## Au6SnGe (Pmm2)
PBEsol results
volume: 18 Å^3/atom

## BaPbNb2O6 (P4mm, No. 99)
PBE results
DOS near E_F (about ±0.2 eV): 0.288 states/eV per atom

## Cu2Ti3TeP6O24 (R3), +3% biaxial strain in the (0001) plane
PET-MAD-S 1.6+D3(BJ) (machine-learned potential) results
energy relative to the unstrained structure: 12.77 meV/atom
direction-averaged in-plane stress σ_ip (positive for tension): 5.506 GPa

## HfAgGa2 (P4/mmm, No. 123), -3% biaxial strain in the (001) plane
PBE results
DOS near E_F (about ±0.2 eV): 0.332 states/eV per atom
mean magnitude of the group velocity on the Fermi surface: 7.030 10⁵ m/s
direction-averaged in-plane stress σ_ip (positive for tension): -5.942 GPa

## Rb2TeO3 (C2/m, No. 12)
PBEsol results
length of lattice vector a: 11.62 Å
unit-cell parameter b: 6.441 Å
unit-cell edge length c: 7.454 Å
volumetric mass density: 4.149 g/cm³
mean distance to the closest neighbouring atom: 2.208 Å
∠(a, c) of the conventional cell: 96.22 deg

## VB2 (P6/mmm, No. 191), on the lattice of TiB2
BLYP results
DOS near E_F (about ±0.2 eV): 0.613 states/eV per atom
mean magnitude of the group velocity on the Fermi surface: 3.722 10⁵ m/s

## AlGa2N3 (Imm2), +1.5% biaxial strain in the (001) plane
PBEsol results
energy relative to the unstrained structure: 3.906 meV/atom
direction-averaged in-plane stress σ_ip (positive for tension): 3.714 GPa

## MnCrF4 (Cmmm, No. 65)
r2SCAN results
theoretical E_g: 0.3 eV

## InTe (R3m, No. 160)
HSE06@PBE results
theoretical minimum direct band gap: 0.710 eV
experiment: InTe (tetragonal TlSe-type, I4/mcm): band gap 0.4 eV (77 K, scanning tunnelling spectroscopy)

## ThCu2Sn2 (P4/nmm), -2% biaxial strain in the (001) plane
r2SCAN results
ε_⊥ (normal to the (001) plane): 2.232 %

## Cd4CCl4 (I4/mmm, No. 139)
LAK results
theoretical minimum direct band gap: 1.568 eV

## PtBi (Pm-3m, No. 221)
r2SCAN results
DOS near E_F (about ±0.2 eV): 0.382 states/eV per atom

## BiCu2PS2 (I4/mmm, No. 139)
MACE-MPA-0 (machine-learned potential) results
ΔE_f: 0.0 eV/atom

## InGaAl2Se6 (R3)
MACE-MPA-0+D3(BJ) (machine-learned potential) results
volume: 22 Å^3/atom

## MnMoO4 (Cmmm, No. 65), +0.5% biaxial strain in the (010) plane
LDA results
distance from molybdenum to the furthest atom in its first coordination sphere: 1.980 Å
ε_⊥ (normal to the (010) plane): -0.196 %

## ZrSi (Cmmm, No. 65)
PBE results
DOS near E_F (about ±0.2 eV): 0.491 states/eV per atom

## In4Ga2PSb5 (P3m1, No. 156)
PBEsol results
ΔE_f: -0.1 eV/atom

## Pb2HfTiO6 (I4/m, No. 87)
PBE results
length of lattice vector a: 5.710 Å
unit-cell edge length c: 8.159 Å
volumetric mass density: 9.199 g/cm³
mean distance to the closest neighbouring atom: 2.137 Å

## pyrochlore Y2Hf2O7 (Fd-3m), -0.5% uniaxial strain along [110]
PET-OMat-S (machine-learned potential) results
volume: 13 Å^3/atom

## rock-salt GeSe (Fm-3m, No. 225), at 2 GPa
WC results
volume: 21 Å^3/atom
experiment: GeSe (Pnma) at ambient pressure: volume 22.57 Å³/atom (diffraction)

## BiFeAl2O6 (R3)
PET-OMat-S (machine-learned potential) results
remark: not the ground state
compression modulus: 164 GPa

## Cd2Bi2Te5 (P-3m1, No. 164), -0.75% uniaxial strain along [1-100]
rev-vdW-DF2 results
⟨ε_⊥⟩: 0.244 %

## CaSrSn2O6 (P4/mmm, No. 123)
AM05 results
electron band mass: 0.18 m_0

## GaSn (Imm2, No. 44)
SevenNet-0 (machine-learned potential) results
ΔE_f: 0.0 eV/atom

## MgTiNi2Bi2 (R3m, No. 160), +2% biaxial strain in the (0001) plane
PBEsol results
energy relative to the unstrained structure: 8.035 meV/atom
direction-averaged in-plane stress σ_ip (positive for tension): 3.460 GPa

## K2TlScBr6 (Fm-3m)
r2SCAN results
theoretical E_g: 3.1 eV

## SnGe2SiO8 (P-1, No. 2), +1% biaxial strain in the (001) plane
PBEsol results
energy relative to the unstrained structure: 2.342 meV/atom
direction-averaged in-plane stress σ_ip (positive for tension): 3.810 GPa

## SnGeSi10 (Cm, No. 8)
PBE results
harmonic mean of the directional hole effective masses: 0.199 m_0

## Sr2HfNbO6 (P4/mmm)
SevenNet-0 (machine-learned potential) results
remark: without LO-TO splitting
highest-frequency Γ mode without LO–TO splitting: 679 cm^-1

## BaLiAgGeSe4 (I-4, No. 82), +2% uniaxial strain along [001]
WC results
volume: 26 Å^3/atom

## zinc-blende InSb (F-43m, No. 216)
PBE results
remark: without LO-TO splitting
highest-frequency Γ mode without LO–TO splitting: 166 cm^-1
experiment: highest zone-centre phonon 180 cm⁻¹ (zinc blende, Raman spectroscopy)

## NbSSe, sheet, +1.5% biaxial strain in its plane
LDA results
remark: doubtful
work function φ: 6.0 eV